{"compound": "Rh3SmSi2", "space_group": "P6/mmm", "method": "r2SCAN", "resistivity times mean free path along worst axis [×10⁻¹⁶ Ω m²]": 39.0}
{"compound": "PrCo2B2C", "space_group": "I4/mmm", "method": "r2SCAN", "mean Bader basin volume (Pr) [Å³]": 17.0, "mean Bader basin volume (Co) [Å³]": 12.1, "mean Bader basin volume (B) [Å³]": 7.1, "mean Bader basin volume (C) [Å³]": 13.5}
{"compound": "Ag3CuBa6", "space_group": "P21/m", "method": "r2SCAN", "nearest neighbours (Cu–Ag) [Å]": 2.81, "nearest neighbours (Ag–Ag) [Å]": 2.83, "nearest neighbours (Ba–Cu) [Å]": 3.31, "nearest neighbours (Ba–Ag) [Å]": 3.37}
{"compound": "LiNa2RbH4", "space_group": "Cmcm", "method": "r2SCAN", "electron effective mass [electron masses]": 0.63}
{"compound": "GaIBr", "space_group": "P1", "method": "HSE06", "calculated band gap [eV]": 2.81}
{"compound": "Mo6Ta", "space_group": "I4/mmm", "method": "r2SCAN", "electrons per atom (filled shells, Ta 5d)": 3.9, "band centre from the Fermi level (filled shells, Ta 5d) [eV]": -2.56, "electrons per atom (filled shells, Mo 4d)": 5.2, "band centre from the Fermi level (filled shells, Mo 4d) [eV]": -2.81}
{"compound": "NiGaTe2", "space_group": "I-42d", "method": "r2SCAN+rVV10", "volume [Å³ per atom]": 25.7}
{"compound": "Mo2NaK3O8", "space_group": "C2/c", "method": "r2SCAN+SOC", "valence spin splitting [meV]": 0.00, "valence spin splitting coefficient α [eV Å]": 0.00, "conduction spin splitting [meV]": 0.00, "conduction spin splitting coefficient α [eV Å]": 0.00}
{"compound": "YTl2KF6", "space_group": "P21/c", "method": "r2SCAN", "mean Bader basin volume (K) [Å³]": 19.2, "mean Bader basin volume (Tl) [Å³]": 30.7, "mean Bader basin volume (Y) [Å³]": 12.2, "mean Bader basin volume (F) [Å³]": 17.1}
{"compound": "PuLiRb2Br6", "space_group": "P21/c", "method": "r2SCAN+rVV10", "electron density of states mass [m_e]": 13, "effective density of conduction states at 300 K [per cm³]": 1.2e+21, "distance to the next conduction band of its spin [eV]": 0.00, "distance to the conduction bottom of the other spin [eV]": 1.69, "hole density of states mass [m_e]": 24, "effective density of valence states at 300 K [per cm³]": 2.9e+21}
{"compound": "Nb2MgPb3O9", "space_group": "Cm", "method": "r2SCAN shifted to the HSE06 gap", "refractive index at long wavelengths": 2.35, "electronic permittivity": 5.52, "refractive index at 589 nm": 2.44, "birefringence at long wavelengths": 0.080, "birefringence at 589 nm": 0.098, "Abbe number": 21, "expt.": "Nb2MgPb3O9 (cubic perovskite (average), B-site disordered relaxor, Pm-3m): electronic permittivity = 5.83 (single crystal, fit of IR reflectivity); Nb2MgPb3O9 (perovskite, Pm-3m): refractive index = 2.56 (single crystal)"}
{"compound": "V3SnCl8", "space_group": "R-3m", "method": "r2SCAN+U+rVV10", "volume [Å³ per atom]": 23.9}
{"compound": "OsLiRb3O4", "space_group": "C2/c", "method": "r2SCAN", "volume [Å³ per atom]": 18.2}
{"compound": "Ga2CuPtY", "space_group": "P4/nmm", "method": "r2SCAN", "shear modulus [GPa]": 24.7, "Young's modulus [GPa]": 69.2, "Poisson ratio": 0.40, "density [g/cm³]": 9.11, "hydrostatic bulk modulus [GPa]": 120, "universal anisotropy index": 0.48}
{"compound": "CuZr4C2S", "space_group": "P-6m2", "method": "r2SCAN", "nearest neighbours (Zr–C) [Å]": 2.32, "nearest neighbours (Zr–S) [Å]": 2.67, "nearest neighbours (Zr–Cu) [Å]": 2.83}
{"compound": "Nb2CaO6", "space_group": "Pbam", "method": "r2SCAN", "elastic constant (C44) [GPa]": 53.3, "elastic constant (C55) [GPa]": 60.7, "elastic constant (C66) [GPa]": 79.1}